Calculated properties

* NbWMo2S8 (space group Pmm2), at 3 GPa: DFT (LDA) (remark: doubtful) density of states within about 0.4 eV of the Fermi level 0.238 states/eV per atom
* BZrN<sub>2</sub>Cl (space group I-4m2): DFT-PBEsol lattice constant a 3.924 Å, lattice constant c 8.785 Å, density 4.063 g/cm³, mean distance to the nearest neighbour 1.791 Å
* ordered MoSi<sub>0.5</sub>Ge<sub>1.5</sub> (space group Amm2): PET-OMat-S (machine-learned potential) lowest optical phonon at the zone centre (negative if imaginary) 144.2 cm⁻¹
* GdAgAl<sub>3</sub> (space group I4mm): PW91 (remark: doubtful) density of states within about 0.2 eV of the Fermi level 0.285 states/eV per atom, spin polarisation near the Fermi level -23.84 %
* Sc<sub>2</sub>Hf<sub>5</sub>ZrN<sub>2</sub> (space group Amm2), -0.75% biaxial strain in the (100) plane: DFT-PBEsol longest distance from Hf to its first shell of neighbours 2.366 Å, strain normal to the (100) plane 0.565 %
* SiGe (space group Pmma), +1.2% biaxial strain in the (100) plane: DFT-PBE longest distance from Ge to its first shell of neighbours 2.479 Å, strain normal to the (100) plane -0.493 %
* SnGe2S3 (space group P3m1): DFT-PBE energy of formation -0.27 eV per atom
* MoReS<sub>4</sub> (space group Cm): DFT (LDA) density of states within about 0.2 eV of the Fermi level 0.414 states/eV per atom
* CdZn<sub>2</sub>Al<sub>2</sub>O<sub>6</sub> (space group R3m): MACE-MPA-0+D3(BJ) (machine-learned potential) elastic constant C44 32.06 GPa, Poisson's ratio (Hill average) 0.379, longitudinal speed of sound in a polycrystal 6.367 km/s, transverse speed of sound in a polycrystal 2.814 km/s, elastic Debye temperature 421.8 K
* simple cubic Ge: MACE-MPA-0 (machine-learned potential) shear modulus (Hill average) 27.48 GPa, Young's modulus (Hill average) 71.99 GPa, elastic constant C11 150.3 GPa, elastic constant C12 19.48 GPa, elastic constant C44 13.99 GPa, Poisson's ratio (Hill average) 0.310 [experiment: Ge (Fd-3m): shear modulus = 54.5 GPa (isotropic aggregate from single-crystal elastic data), Young's modulus = 131.6 GPa (isotropic aggregate from single-crystal elastic constants), Poisson's ratio = 0.278 (close to -s12/s11, cube-axis value)]
* ordered Cd<sub>0.75</sub>Hg<sub>0.25</sub>Te (space group Pm), -1.5% uniaxial strain along [010]: DFT-PBE (remark: doubtful: the gap is so narrow that the bands may be inverted) mean electron mass 0.03 electron masses
* BaAlBO3F2 (space group P-62c): PBEsol0 computed band gap 8.98 eV [experiment: optical gap = 7.52 eV (UV absorption edge)]
* Gd<sub>2</sub>Pd<sub>2</sub>In (space group P4/mbm): PBE+U lattice constant a 7.799 Å, lattice constant c 3.789 Å
* O3-NaNiO2 (space group R-3m), at 5 GPa: DFT-PBEsol net moment 0.25 μB per atom
* GaAl<sub>2</sub>N<sub>3</sub> (space group P3m1): CHGNet 0.3.0+D3(BJ) (machine-learned potential) lowest optical phonon at the zone centre (negative if imaginary) 124.7 cm⁻¹
* Ge<sub>3</sub>Si<sub>11</sub> (space group R3m): GFN1-xTB (tight binding) bulk modulus 81 GPa